First-principles data

DFT-r2SCAN gives CoNiW<sub>2</sub>P<sub>4</sub> (space group P-3m1, no. 164) a formation energy of -0.51 eV per atom.
DFT-r2SCAN gives tau-boride Co<sub>20</sub>Al<sub>3</sub>B<sub>6</sub> a density of states within about 0.4 eV of the Fermi level of 0.866 states/eV per atom, a spin polarisation near the Fermi level of -51.38 % and a largest spin moment on one atom of 1.410 μB. Experiment gives Co20Al3B6 (Fm-3m) an ordered moment of 0.6 μB (for Co, thermomagnetic measurement).
DFT-HSE06 gives monoclinic Ge₆SSeTe₄ (space group Pm) a calculated widest gap near the Fermi level of 0.388 eV and a calculated gap between filled and empty levels of 0.388 eV.
HSEsol+SOC predicts that the (110) MgTaRh<sub>2</sub> surface (space group P4/mmm, no. 123) (film 8.6 angstroms in thickness) has a density of states within about 0.2 eV of the Fermi level of 0.451 states/eV per atom.
WC predicts that the (100) CoNiInSb surface (space group P2<sub>1</sub>, no. 4) (film 19.4 angstroms in thickness) has a work function of 4.25 eV.
DFT-HSE06 predicts that Al<sub>Cd</sub> (site 4 of 4) in ordered Cd<sub>0.8</sub>Zn<sub>0.2</sub>S<sub>0.8</sub>Te<sub>0.2</sub> (space group R3m, no. 160) (1 out of 16) has a substitution energy of 0.21 eV.
LAK predicts that the (110) KNa<sub>2</sub>P surface (space group Fm-3m, no. 225) (film 5.1 angstroms in thickness) (remark: doubtful: it includes the strain energy of another functional's geometry) has a surface energy of 0.31 J/m².
DFT-PBEsol gives the (010) CaNi<sub>2</sub>P<sub>4</sub> surface (space group Fddd, no. 70) (film 6.9 angstroms in thickness) a density of states within about 0.2 eV of the Fermi level of 0.384 states/eV per atom.
r²SCAN+SOC gives the (100) LaRuNAs surface (space group P4/nmm, no. 129) (film 8.1 angstroms in thickness) (remark: doubtful: it includes the strain energy of another functional's geometry) a surface energy of 1.33 J/m².
DFT-HSE06 gives the (010) Cr<sub>2</sub>O<sub>3</sub> surface (space group Immm, no. 71) (film 5.8 angstroms in thickness) (remark: not the ground state) an electron affinity of 3.31 eV. In experiments on Cr2O3 (R-3c), the electron affinity is 3.93 eV.
HSE06+D3(BJ) predicts that TaMo2S3Se3 (space group Cm) (remark: doubtful: it includes the strain energy of another functional's geometry) has a formation energy of -0.95 eV per atom.
PBEsol+SOC predicts that the (100) Au<sub>2</sub>Zn<sub>2</sub>In surface (space group P4/mbm, no. 127) (film 7.8 angstroms in thickness) has a surface energy of 0.85 J/m².
DFT-r2SCAN predicts that Vac<sub>Ni</sub><sup>×</sup> in BaNiCu<sub>2</sub> (space group R3m, no. 160) (32-atom host supercell) has a density of states within about 0.4 eV of the Fermi level of 0.559 states/eV per atom.
SevenNet-l3i5 (machine-learned potential) predicts that Vac<sub>Al</sub><sup>×</sup> in Y<sub>4</sub>Zn<sub>3</sub>Al (space group Pmmm, no. 47) (pure-element reservoirs, 32-atom supercell) has a formation energy of 1.23 eV.
SevenNet-l3i5+D3(BJ) (machine-learned potential) gives AgAu<sub>3</sub>In<sub>4</sub>O<sub>8</sub> (space group R-3m, no. 166) a formation energy of -1.03 eV per atom.
rVV10 gives TaPtS<sub>2</sub>Se<sub>2</sub> (space group Cm, no. 8) a density of states within about 0.2 eV of the Fermi level of 0.591 states/eV per atom, a shear modulus (Hill average) of 22.02 GPa, a Young's modulus (Hill average) of 56.71 GPa and a Poisson's ratio (Hill average) of 0.287.
HISS predicts that the (001) surface of AgBS2 (space group P21) (14.2 Å film) has an ionization energy of 6.40 eV.
DFT-r2SCAN gives Ta substituting for Nb (next to 8 Nb) in Nb9Mo7 (space group Pm-3m) (1 in 18) a substitution energy of 0.02 eV.
DFT-PBEsol gives Nb2Fe3Al (space group P63/mmc) a density of states within about 0.4 eV of the Fermi level of 0.978 states/eV per atom, a spin polarisation near the Fermi level of 13.03 %, a shear modulus (Hill average) of 107.8 GPa, a Young's modulus (Hill average) of 276.2 GPa, an elastic constant C11 of 399.1 GPa and an elastic constant C12 of 133.5 GPa.
r²SCAN+rVV10 gives the (110) Heusler Ni<sub>2</sub>CuSb surface (film 6.3 angstroms in thickness) a density of states within about 0.2 eV of the Fermi level of 0.572 states/eV per atom.
DFT-r2SCAN gives Fe<sub>Ni</sub> (site 1 of 3) in Y<sub>4</sub>RhNi<sub>3</sub> (space group Pmm2, no. 25) (1 out of 12) a density of states within about 0.4 eV of the Fermi level of 0.694 states/eV per atom, a spin polarisation near the Fermi level of -5.84 %, a net spin moment of the cell of 2.275 μB and a largest spin moment on one atom of 2.688 μB.
DFT-HSE06 gives Nb<sub>V</sub> in RbVN<sub>2</sub> (space group Fd-3m, no. 227) (doped with 12.5% niobium) a calculated widest gap near the Fermi level of 1.418 eV and a calculated gap between filled and empty levels of 1.418 eV.
DFT-PBEsol predicts that the (100) ordered In<sub>0.75</sub>Al<sub>0.25</sub>Sb surface (space group C2/m, no. 12) (film 7.0 angstroms in thickness) (remark: doubtful) has a work function of 4.12 eV.
rigid-ion Morse (force field) gives Mg<sub>4</sub>NiO<sub>5</sub> (space group C2/m, no. 12) (remark: without LO-TO splitting) a highest zone-center phonon of 666 cm⁻¹.